DFT results

tetragonal Mn2CoGa (space group No. 99), fixed Mn2CoAl cell by SCAN → density of electronic states g(E) within roughly 0.2 eV on either side of the Fermi level 0.557 states/eV per atom, average band velocity magnitude at EF 3.251 10⁵ m/s, spin polarization around the Fermi energy -14.62 %, maximum local spin moment 3.259 μ_B
monoclinic VAl (space group No. 11) by DFT-r2SCAN → density of electronic states g(E) within roughly 0.2 eV on either side of the Fermi level 0.601 states/eV per atom, average band velocity magnitude at EF 3.036 10⁵ m/s, G_VRH 83.67 GPa, E_VRH 212.3 GPa, Poisson's ratio (Voigt–Reuss–Hill average) 0.269, polycrystalline longitudinal elastic wave velocity vl 7.582 km s⁻¹
tetragonal TiPtAuLi (space group No. 119) by MS2 → density of electronic states g(E) within roughly 0.2 eV on either side of the Fermi level 0.625 states/eV per atom, average band velocity magnitude at EF 5.423 10⁵ m/s
tetragonal Pd3Sn (space group No. 139), fixed Ni3Sn cell by r2SCAN+rVV10 → density of electronic states g(E) within roughly 0.2 eV on either side of the Fermi level 0.238 states/eV per atom, average band velocity magnitude at EF 10.62 10⁵ m/s
tetragonal BaAuGaSn2 (space group No. 107) by DFT-HSE06 → density of electronic states g(E) within roughly 0.2 eV on either side of the Fermi level 0.265 states/eV per atom
trigonal WReS3Te (space group No. 156), [0001]–[1-100] shear strain: +3.38% by rVV10 → density of electronic states g(E) within roughly 0.2 eV on either side of the Fermi level 0.396 states/eV per atom, E_strain 0.805 meV atom⁻¹, τ 0.338 GPa
alpha-Hf, -1% biaxial strain parallel to (10-10) by DFT-PBEsol → density of electronic states g(E) within roughly 0.2 eV on either side of the Fermi level 0.804 states/eV per atom, average band velocity magnitude at EF 3.925 10⁵ m/s, intraband plasma frequency ωp (isotropic average) 4.280 eV, direction-averaged resistivity scaling figure of merit (ρ0λ) 13.62 10⁻¹⁶ Ω m², E_strain 3.287 meV atom⁻¹, half-trace of the in-plane stress tensor (compression negative) -2.320 GPa
tetragonal Rb2In2PbSn (space group No. 99), [001]–[110] shear strain: +3.6% by OFR2 (remark: doubtful) → density of electronic states g(E) within roughly 0.2 eV on either side of the Fermi level 0.191 states/eV per atom
PtCo4Pd (space group P2/m), on the lattice of MnCo4Pd by optB88-vdW → density of electronic states g(E) within roughly 0.2 eV on either side of the Fermi level 0.893 states/eV per atom, spin polarization around the Fermi energy -59.47 %, maximum local spin moment 1.743 μ_B
cubic YZn4Ag (space group No. 216), fixed YPd4Ag cell by DFT-HSE06 → density of electronic states g(E) within roughly 0.2 eV on either side of the Fermi level 0.455 states/eV per atom
monoclinic PbSiGe2 (space group No. 12) by vdW-DF3-opt1 → density of electronic states g(E) within roughly 0.2 eV on either side of the Fermi level 0.082 states/eV per atom
tetragonal GaGe2Bi (space group No. 122) by DFT-HSE06 → density of electronic states g(E) within roughly 0.2 eV on either side of the Fermi level 0.032 states/eV per atom
CaLi2 (space group Fd-3m), on the lattice of CaAl2 by DFT-HSE06 → density of electronic states g(E) within roughly 0.2 eV on either side of the Fermi level 0.668 states/eV per atom
tetragonal NbMo2 (space group No. 129) by OFR2 → density of electronic states g(E) within roughly 0.2 eV on either side of the Fermi level 0.534 states/eV per atom
orthorhombic Mo4Pt3Ag (space group No. 35) by DFT-r2SCAN → density of electronic states g(E) within roughly 0.2 eV on either side of the Fermi level 0.647 states/eV per atom
hexagonal SrZn2Ag3 (space group No. 191), fixed SrMg2Ag3 cell by SCAN → density of electronic states g(E) within roughly 0.2 eV on either side of the Fermi level 0.288 states/eV per atom
cubic Co2FeAl (space group No. 225), +1.5% [111] uniaxial strain, lateral dimensions fixed by DFT-r2SCAN → density of electronic states g(E) within roughly 0.2 eV on either side of the Fermi level 0.316 states/eV per atom, average band velocity magnitude at EF 5.500 10⁵ m/s, spin polarization around the Fermi energy 18.97 %, maximum local spin moment 2.957 μ_B, E_strain 3.155 meV atom⁻¹, uniaxial stress (tension positive) 5.779 GPa [observed: CoFe0.5Al0.5 (Pm-3m): ordered moment 2.68 μB (film, 10 nm, for Fe, 300 K, XMCD sum rules)]
cubic WPt3 (space group No. 221) by rev-vdW-DF2 → density of electronic states g(E) within roughly 0.2 eV on either side of the Fermi level 1.631 states/eV per atom, average band velocity magnitude at EF 2.845 10⁵ m/s
hexagonal NbGe (space group No. 194) by DFT (LDA) → density of electronic states g(E) within roughly 0.2 eV on either side of the Fermi level 0.883 states/eV per atom, average band velocity magnitude at EF 4.595 10⁵ m/s
VB2 (space group R-3m) by r2SCAN-L → density of electronic states g(E) within roughly 0.2 eV on either side of the Fermi level 0.205 states/eV per atom
tetragonal MgHfPd2 (space group No. 123) by DFT-r2SCAN → density of electronic states g(E) within roughly 0.2 eV on either side of the Fermi level 0.498 states/eV per atom, average band velocity magnitude at EF 6.625 10⁵ m/s, intraband plasma frequency ωp (isotropic average) 6.048 eV, Drude ħω_p (ab-plane component) 5.865 eV, intraband plasma frequency ωp (E ∥ c) 6.397 eV, direction-averaged resistivity scaling figure of merit (ρ0λ) 9.303 10⁻¹⁶ Ω m²
tetragonal SrPbP (space group No. 129), external pressure of 1.5 GPa by PBEsol+D3(BJ) → density of electronic states g(E) within roughly 0.2 eV on either side of the Fermi level 0.260 states/eV per atom
trigonal ZrTiVS6 (space group No. 156), fixed ZrTiSnS6 cell by rVV10 → density of electronic states g(E) within roughly 0.2 eV on either side of the Fermi level 0.387 states/eV per atom, spin polarization around the Fermi energy 82.54 %, maximum local spin moment 1.209 μ_B
monoclinic SrIn4Bi2 (space group No. 12) by DFT-PBEsol → density of electronic states g(E) within roughly 0.2 eV on either side of the Fermi level 0.513 states/eV per atom
FeGa (space group Pm-3m) by DFT-r2SCAN → density of electronic states g(E) within roughly 0.2 eV on either side of the Fermi level 0.981 states/eV per atom, average band velocity magnitude at EF 3.672 10⁵ m/s, spin polarization around the Fermi energy -72.79 %, maximum local spin moment 2.459 μ_B
cubic VMo3 (space group No. 225) by r2SCAN+rVV10 → density of electronic states g(E) within roughly 0.2 eV on either side of the Fermi level 0.510 states/eV per atom, average band velocity magnitude at EF 6.658 10⁵ m/s
MnAl (space group P4/mmm) by DFT-r2SCAN → density of electronic states g(E) within roughly 0.2 eV on either side of the Fermi level 0.516 states/eV per atom, average band velocity magnitude at EF 5.447 10⁵ m/s, spin polarization around the Fermi energy -40.95 %, maximum local spin moment 3.306 μ_B [observed: MnAl (τ, P4/mmm): ordered moment 1.94 μB (for Mn)]
cubic RuNiMgGa (space group No. 216), fixed RuNiZnGa cell by LAK → density of electronic states g(E) within roughly 0.2 eV on either side of the Fermi level 0.355 states/eV per atom, average band velocity magnitude at EF 6.336 10⁵ m/s, maximum local spin moment 0.000 μ_B
orthorhombic MoPAs (space group No. 36), -1.5% biaxial strain parallel to (001) by DFT-r2SCAN → density of electronic states g(E) within roughly 0.2 eV on either side of the Fermi level 0.150 states/eV per atom, E_strain 7.749 meV atom⁻¹, half-trace of the in-plane stress tensor (compression negative) -5.336 GPa
Ta2GaC MAX phase (space group P63/mmc), +2.4% uniaxial strain along [1-100] by DFT-HSE06 → density of electronic states g(E) within roughly 0.2 eV on either side of the Fermi level 0.326 states/eV per atom, E_strain 7.364 meV atom⁻¹, uniaxial stress (tension positive) 6.189 GPa
monoclinic Zr2MoCN (space group No. 5) by r2SCAN+SOC → density of electronic states g(E) within roughly 0.2 eV on either side of the Fermi level 0.357 states/eV per atom
Nb4V2C3 (space group P31m) by DFT-r2SCAN → density of electronic states g(E) within roughly 0.2 eV on either side of the Fermi level 0.400 states/eV per atom